First-principles data

With HSEsol, we obtain for rock-salt CoO in Fm-3m (remark: in its own antiferromagnetic order) a net spin moment of 0.00 μB/atom.
With LDA, we obtain for NaCl-type thulium(II) telluride (valence configuration includes 4f) a net spin moment of 0.55 μB/atom.
With BEEF-vdW, we obtain for Mn3Si in Fm-3m a net spin moment of 0.25 μB/atom.
Calculations on A15 vanadium-gallium in #223 with RPBE yield a net spin moment of 0.27 μB/atom.
Calculations on rutile-type iridium(IV) oxide with HSEsol yield a net spin moment of 0.31 μB/atom.
With revTPSS, we obtain for spinel manganese thiochromite a net spin moment of 0.14 μB/atom. In experiments on it, the saturation moment per atom is 0.1757 μB (single crystal, 1.8 K, SQUID magnetometry).
With r2SCAN+rVV10, we obtain for Mn3Ta2O8 in I41/a (remark: in its own antiferromagnetic order) a net spin moment of 0.00 μB/atom.
Calculations on millerite (nickel sulphide) with BLYP yield a net spin moment of 0.00 μB/atom.